crystal & space group & case & functional & remark & result & experiment \\
\hline
Sr4Zn3Al3Si17 & R3c & (13-41) surface & DFT (r2SCAN) & perhaps lowered by a distortion & surface formation energy 0.91 J m⁻² & - \\
rhombohedral La$_{2}$NF & R$\bar{3}$m & (0001) surface & RPBE & on the La side of (0001), next to La & RPBE energy barrier for N$_{2}$ dissociation from the molecularly adsorbed state 1.20 eV; RPBE transition-state energy for N$_{2}$ dissociation -0.06 eV; RPBE energy of N$_{2}$ fragments coadsorbed on neighboring sites -1.75 eV & - \\
trigonal YCu$_{2}$ScTe$_{4}$ & P3m1 & H in an interstitial position (H$_{\mathrm{i}}$) & r²SCAN, against HSE06's band edges & - & depth of the donor charge transition level from the CBM 0.84 eV; acceptor transition level relative to the valence band maximum 0.16 eV; deepest defect transition level, from the nearer of the VBM and CBM 0.16 eV; ΔE$_{form}$(H_i, q = +1) at the VBM 1.56 eV & - \\
monoclinic cesium dititanate (Cs$_{2}$Ti$_{2}$O$_{5}$) & C2/m & - & hybrid DFT (HSE06) & - & calculated smallest direct band-gap energy E$_{g}$,dir 5.17 eV; calculated band gap in the presence of spin-orbit coupling 5.17 eV & - \\
(SF6)(F2) & R-3 & - & r²SCAN+rVV10 & - & heat of formation -1.53 eV atom⁻¹ & - \\
hexagonal Li$_{2}$MgTi$_{3}$O$_{8}$ & P6$_{3}$mc & - & hybrid DFT (HSE06) & - & calculated smallest direct band-gap energy E$_{g}$,dir 4.17 eV & - \\
trigonal copper(II) telluride (CuTe) & P$\bar{3}$m1 & spin-paired calculation & DFT (r2SCAN) & - & volume per atom 24.5 Å3/atom & CuTe (Pmmn): volume 21.37 Å³/atom (diffraction) \\
TlB3O5 & C2/c & - & DFT (r2SCAN) & - & magnetic moment per atom 0.00 Bohr magnetons per atom & - \\
rhombohedral PtGe$_{23}$N$_{32}$ & R$\bar{3}$m & - & r²SCANh & - & volume per atom 9.9 Å3/atom & - \\
tetragonal HfZr$_{2}$Ge & P4$_{2}$/n & - & DFT (r2SCAN) & - & bulk modulus B$_{0}$ 120 GPa & - \\
orthorhombic LaPd$_{3}$Si & Imma & (011) surface & DFT (r2SCAN) & - & vacuum work function 4.11 eV & - \\
MgZn3O4 & R3m & - & hybrid DFT (HSE06) & - & magnetic moment per atom 0.00 Bohr magnetons per atom & - \\